DFT results

Crystal, Symmetry, System, Method, Remark, Calculated band gap [eV], expt.
Ti₂Ir₂NiCuAl₂, "P4̄m2, no. 115", -, DFT-HSE06, -, 0.00, -
B₂NAs, "P4̄m2, no. 115", +0.8% uniaxial deformation along [001], PBEsol+D3, -, 0.00, -
Na₅LiCl₃Br₃, "P1, no. 1", -, DFT-HSE06, -, 5.48, -
SnSe₂, "I4/mmm, no. 139", -, TM, -, 0.00, SnSe2 (P-3m1): band gap 1.03 eV (n-type)
Lu2Pb2O7, Fd-3m, -, DFT-PBEsol, -, 0.96, -
LaH₂Br, "R3̄m, no. 166", -, rVV10, -, 2.33, -
ordered Rb₀.₂₅K₀.₅Na₀.₂₅Cl, "P2/m, no. 10", -, GW (G₀W₀@r2SCAN), -, 8.04, -
fergusonite LaNbO₄, "C2/c, no. 15", -, DFT-HSE06, -, 5.37, "band gap 4.35 eV (monoclinic fergusonite, powder, UV-vis diffuse reflectance)"
CsTiO6Br, P312, on the lattice of CsTiO6I, GW (G₀W₀@PBE), -, 2.61, -
Mg₅ZnO₆, "R32, no. 155", "(0001) plane strained biaxially by +1%, remaining dimensions unchanged", M06-SX, -, 4.64, -
Ba₂Au₂Sn, "Immm, no. 71", "biaxial ε_∥ = +3%, (100) plane", DFT-HSE06, -, 0.00, -
BaZnAgSnGe, "Imm2, no. 44", -, DFT-HSE06, -, 0.00, -
CuAl₃Sb₂Te₂, "P4̄m2, no. 115", -, DFT-HSE06, -, 1.64, -
ScY₂N₃, "Immm, no. 71", -, DFT-HSE06, -, 1.04, -
Fr₂CuAgTiSe₄, "C222, no. 21", in the unit cell of Fr₂CuAgTiTe₄, DFT-HSE06, -, 2.11, -
In2S3, C2/m, -, DFT (LDA), -, 0.82, In2S3 (I41/amd): band gap 2.1 eV
Pt2Mo-type VNi2, Immm, +0.8% biaxial strain in the (010) plane, HSE12s, -, 0.00, -
ordered In₀.₂Al₀.₈As₀.₈Sb₀.₂, "R3m, no. 160", -, optB86b-vdW, -, 0.55, -
Pt₂IrAg, "Pmmm, no. 47", -, DFT-HSE06, -, 0.00, -
LaNiAl₄Ge₂, "R3̄m, no. 166", -, DFT-HSE06, -, 0.00, -
LiO₂, "Immm, no. 71", -, DFT-HSE06, doubtful, 0.94, -
Nb₃Au₂, "I4/mmm, no. 139", +3% uniaxial deformation along [100], DFT-HSE06, -, 0.00, -
LiSc₂O₃H, "Immm, no. 71", -, DFT-HSE06, -, 2.91, -
LuVO₄, "Cmcm, no. 63", -, DD-r2SCANH, -, 6.02, "LuVO4 (I41/amd): optical gap 3.76 eV (at an unstated temperature, by optical absorption, on a single crystal)"